{"formula": "Sn2AuCoHf2", "sg": "R3m", "xc": "SCAN", "computed maximum bandgap in the neighbourhood of the Fermi energy [eV]": 0.948, "computed occupied-unoccupied gap [eV]": 0.948}
{"formula": "hexagonal FeTe", "sg": "P63/mmc", "xc": "PBE", "average DOS within approximately ±0.2 eV of the Fermi level [states/eV per atom]": 1.009, "spin polarisation of the electronic states near the Fermi level [%]": -34.83, "largest on-site spin moment [μB]": 1.950, "experiment": "FeTe (P4/nmm): ordered moment = 2 μB (for Fe)"}
{"formula": "TlCsClI", "sg": "P4mm", "case": "neutral I monovacancy, 32-atom simulation cell, with respect to the elemental phases", "xc": "LDA", "remark": "doubtful: it includes the strain energy of another functional's geometry", "E_f [eV]": 3.6}
{"formula": "SnTi2O6", "sg": "C222", "xc": "HSE06", "computed energy gap [eV]": 5.2}
{"formula": "SnSi4C5", "sg": "R3m", "case": "Al-for-Si substitution (site 4 of 4), substituted fraction x = 1/16", "xc": "PBEsol", "remark": "doubtful", "substitution energy [eV]": 1.1}
{"formula": "MoWSe3Te", "sg": "P3m1", "case": "neutral Se monovacancy (site 2 of 3), 24-atom simulation cell, with respect to the elemental phases", "xc": "PBE+D3(BJ)", "E_f [eV]": 3.5}
{"formula": "hexagonal-diamond Ge", "case": "substitutional N atom, doped with 6.25% nitrogen and biaxially strained by -2% in the (0001) plane", "xc": "PBE", "computed occupied-unoccupied gap [eV]": 0.000}
{"formula": "SrSbSe2F", "sg": "P4/nmm", "xc": "HSE06@PBE", "remark": "doubtful: the gap is so narrow that the bands may be crossed or inverted", "computed energy gap [eV]": 0.1}
{"formula": "Si4Ge3Sn", "sg": "P3m1", "xc": "revPBE", "computed occupied-unoccupied gap [eV]": 0.034}
{"formula": "CoAs", "sg": "Pnma", "case": "(010) surface, 5.2 Å film", "xc": "PBE", "WF [eV]": 4.8}
{"formula": "FeNi3", "sg": "I4/mmm", "case": "(100)-oriented surface, t_film = 7.1 Å", "xc": "PBE", "magnetic moment per atom [μ_B/atom]": 1.2}
{"formula": "HfMoN2", "sg": "P-6m2", "case": "(11-20) surface, 6.0 Å film", "xc": "PBEsol", "average DOS within approximately ±0.2 eV of the Fermi level [states/eV per atom]": 0.897}
{"formula": "N-phase NbNaO3", "case": "F-for-O substitution, substituted fraction x = 1/18", "xc": "PBE", "a-axis length [Å]": 5.606, "c-axis length [Å]": 13.73, "mean separation between the doped site and its nearest neighbour (NN) [Å]": 2.264, "per-atom volume change ΔV/V0 [%]": -0.251}
{"formula": "zincblende SnC", "sg": "F-43m", "case": "(110)-oriented surface, hydrogen-terminated film, 10.7 Å thick", "xc": "HSE06@PBE", "computed energy gap [eV]": 2.5}
{"formula": "Na6BiSbO8", "sg": "P2", "xc": "LAK", "remark": "doubtful: it includes the strain energy of another functional's geometry", "formation energy from the elements [eV/atom]": -1.8}
{"formula": "MoGeSi", "sg": "I4mm", "case": "(110)-oriented surface, t_film = 11.6 Å", "xc": "PBEsol", "average DOS within approximately ±0.2 eV of the Fermi level [states/eV per atom]": 0.552}
{"formula": "Ti3ZrN4", "sg": "C2/m", "case": "(010)-oriented surface, t_film = 7.6 Å", "xc": "r²SCAN+D3(BJ)", "WF [eV]": 2.8}
{"formula": "CsO3Cl", "sg": "Pmn21", "case": "(100) surface, 16.4 Å film", "xc": "PBE", "valence band maximum below the vacuum level [eV]": 6.3}
{"formula": "K2S3", "sg": "Cmc21", "xc": "PBEsol", "total (electronic + ionic) dielectric constant": 8}
{"formula": "gamma-CuI", "case": "(110)-oriented surface, t_film = 19.0 Å", "xc": "LDA", "remark": "doubtful: it includes the strain energy of another functional's geometry", "specific surface energy [J/m²]": 0.2}
{"formula": "stishovite (SiO2)", "sg": "P42/mnm", "xc": "HSEsol", "computed maximum bandgap in the neighbourhood of the Fermi energy [eV]": 7.093, "computed occupied-unoccupied gap [eV]": 7.093, "experiment": "optical gap = 8.75 eV (single crystal, 290 K, optical absorption threshold)"}
{"formula": "GeSi2N4", "sg": "Pm", "xc": "PBEsol", "a-axis length [Å]": 7.763, "unit-cell parameter b [Å]": 2.965, "c-axis length [Å]": 7.768}
{"formula": "TaTi2Si3C6", "sg": "P3m1", "case": "N substituting for C (site 5 of 6), 16.7% N", "xc": "LDA (VWN)", "remark": "doubtful", "average DOS within approximately ±0.4 eV of the Fermi level [states/eV per atom]": 0.195}
{"formula": "Pt2SSe3", "sg": "P2/m", "case": "ultrathin sheet, 2-layer-thick film", "xc": "r²SCAN+rVV10", "computed energy gap [eV]": 0.0}
{"formula": "GaInSe2", "sg": "Pm", "case": "ultrathin sheet, 1 ML", "xc": "LDA", "EA [eV]": 4.5}
{"formula": "PtTiSi2", "sg": "Pm", "case": "neutral Si-on-Pt antisite defect (next to 6 Si and 4 Ti), 32-atom simulation cell, with respect to the elemental phases", "xc": "r²SCAN", "remark": "doubtful: it includes the strain energy of another functional's geometry", "E_f [eV]": 2.4}
{"formula": "Ti4HfC2N3", "sg": "Cm", "case": "neutral N monovacancy (site 1 of 3), 30-atom simulation cell, with respect to the elemental phases", "xc": "PET-OMat-S (machine-learned potential)", "E_f [eV]": 2.8}
{"formula": "mullite-type Al4Bi2O9", "case": "neutral Bi monovacancy, cell size N_atoms = 30", "xc": "PBEsol", "total magnetic moment per cell [μB]": 1, "largest on-site spin moment [μB]": 0.287}
{"formula": "TiSn2S3Se3", "sg": "P3m1", "case": "Sb substituting for Sn (site 2 of 2), 1 in 8", "xc": "r²SCAN+D3(BJ)", "remark": "doubtful: the moment doesn't fit the electron count, so bands are partly filled on this k-mesh", "total magnetic moment per cell [μB]": 0.562, "largest on-site spin moment [μB]": 0.076}
{"formula": "MoHf2SiC4", "sg": "P3m1", "case": "Ta-for-Hf substitution (site 1 of 2), substituted fraction x = 1/8", "xc": "PET-OMat-S (machine-learned potential)", "substitution energy [eV]": 0.5}
{"formula": "ZrSnSiGeO8", "sg": "Pmmm", "xc": "SevenNet-0 (machine-learned potential)", "remark": "doubtful: the cell and its end members may not have kept one structure", "energy relative to the composition-weighted average of Sn2SiGeO8 and Zr2SiGeO8 in their Pmmm forms [meV atom⁻¹]": -8.350}
{"formula": "Ga2TeSe", "case": "sheet", "xc": "PBE", "remark": "doubtful", "valence band maximum below the vacuum level [eV]": 5.5}